Computed values

TlBiS₂ (thallium bismuth sulfide) in R3̄m, pressure: 1 GPa by r²SCAN => V/N 27 A^3/atom [experiment: TlBiS2 (R-3m) at ambient pressure: volume 26.59 Å³/atom (295 K, diffraction)]
α-silicon nitride by MACE-MPA-0+D3(BJ) (machine-learned potential) => V/N 10 A^3/atom [experiment: volume 10.49 Å³/atom (diffraction)]
SnSi in Pmma, Pmm2 configuration, 50% heteroatomic pairs by GFN1-xTB (tight binding) => V/N 27 A^3/atom
In₂GaP₂As in P3m1, (101̄0) biaxial strain, ε = +2% by PBEsol => V/N 25 A^3/atom
Cu₂HgSiTe₄ in C2 by LDA => V/N 27 A^3/atom
W (tungsten) by LDA => V/N 15 A^3/atom [experiment: volume 15.85 Å³/atom (298 K, diffraction)]
Sb₂Te₃ (antimony(III) telluride) in R3̄m, [112̄0] axis strained uniaxially by +4.5% by PET-OMat-S+D3(BJ) (machine-learned potential) => V/N 32 A^3/atom [experiment: unstrained Sb2Te3 (R-3m): volume 31.97 Å³/atom (302 K, diffraction)]
TiO₂ (titanium dioxide) in P3₂21 by PW91 => V/N 20 A^3/atom [experiment: TiO2 (P42/mnm): volume 10.39 Å³/atom (diffraction)]
Hg₄SSeTe₂ in Amm2 by PBEsol => V/N 31 A^3/atom
HfGeTi₂O₈ in Pmm2 by r²SCAN+rVV10 => V/N 11 A^3/atom
L12 PdCu3 in Pm-3m by LDA => V/N 12 A^3/atom [experiment: volume 12.56 Å³/atom (diffraction)]
YAlO₃ (yttrium orthoaluminate) in R3̄c, pressure: 2 GPa by PBE => V/N 10 A^3/atom [experiment: YAlO3 (P63/mmc) at ambient pressure: volume 12.34 Å³/atom (diffraction)]
AlBP2 in P-3m1 by PBE+D3(BJ) => V/N 14 A^3/atom
TiSi₃C₄ in P4̄m2, [001] axis strained uniaxially by +2.4% by PBEsol => V/N 11 A^3/atom
Zr₂TiMoS₈ in P2/m, [100] axis strained uniaxially by -2% by rev-vdW-DF2 => V/N 20 A^3/atom
Al5InWO12 in P1 by PBE => V/N 10 A^3/atom
ZrTi₃O₈ in C2/m, (001) biaxial strain, ε = +2% by PET-MAD-S 1.6 (machine-learned potential) => V/N 11 A^3/atom
HgPb in R3̄m by MACE-MPA-0 (machine-learned potential) => V/N 29 A^3/atom
Rb₂SnCl₆ (rubidium hexachlorostannate) in Fm3̄m by LDA => V/N 26 A^3/atom [experiment: volume 28.94 Å³/atom (diffraction)]
rutile NbO2 in P42/mnm by PBE => V/N 12 A^3/atom [experiment: NbO2 (I41/a): volume 11.71 Å³/atom (diffraction)]
Cd₂BeS₂Se in P3m1 by PET-OMAD-S (machine-learned potential) => V/N 22 A^3/atom
Ir₃Co in Cmmm, (001) biaxial strain, ε = +2.25% by PET-OMat-S (machine-learned potential) => V/N 14 A^3/atom
C₃Si₅ in Cmm2 by r²SCAN => V/N 12 A^3/atom
orthorhombic platinum silicide, (001) biaxial strain, ε = -2% by PET-OMAD-S (machine-learned potential) => V/N 15 A^3/atom [experiment: unstrained PtSi (Pnma): volume 14.95 Å³/atom (diffraction)]